First-principles data

When Cr2OSBr2 (Pmm2, #25) is calculated with HSEsol, the net magnetic moment is 1.00 μB/atom.
We ran PET-MAD-S 1.6+D3(BJ) (machine-learned potential) on GaAl4P5 (Imm2, #44) and found that its bulk modulus is 82 GPa.
When Ga2SeS (P63mc, #186) ((0001) biaxial strain, ε = -1%) is calculated with PBEsol+D3(BJ), the theoretical smallest direct gap is 1.428 eV.
When FeRhNi2 (Fm-3m, #225) is calculated with GGA-PBE (remark: doubtful: a missing or small moment may come from starting with too little spin, or none), the volume is 11.7 Å³/atom.
When BaNCSCl (P21/m, #11) (+1.5% uniaxial deformation along [010]) is calculated with GGA-PBE, the lattice constant a is 5.877 Å, the lattice constant b is 4.716 Å, the lattice constant c is 8.883 Å, the density is 3.151 g/cm³, the mean distance to the nearest neighbour is 2.017 Å and the shortest distance from Ba to its first shell of neighbours is 2.889 Å. In the lab, BaNCSCl (P21/m) shows a = 5.886, b = 4.658, c = 8.644 Å (single crystal, single-crystal X-ray diffraction, on the paper's own axes).
When MoVS4 (P-6m2, #187) is calculated with PBE+D3(BJ), the lattice constant a is 3.144 Å, the lattice constant c is 11.82 Å, the density is 4.515 g/cm³, the mean distance to the nearest neighbour is 2.369 Å, the shortest distance from S to its first shell of neighbours is 2.342 Å and the longest distance from S to its first shell of neighbours is 2.397 Å.
When CSi5N8 (F-43m) is calculated with PET-OMAD-S (machine-learned potential), the shear modulus (Hill average) is 179.1 GPa, the Young's modulus (Hill average) is 451.3 GPa, the elastic constant C11 is 567.0 GPa, the elastic constant C12 is 186.3 GPa, the elastic constant C44 is 172.0 GPa and the Poisson's ratio (Hill average) is 0.260.
We ran r²SCAN on HfZrSiTa (Pm, #6) and found that its volume is 19.2 Å³/atom.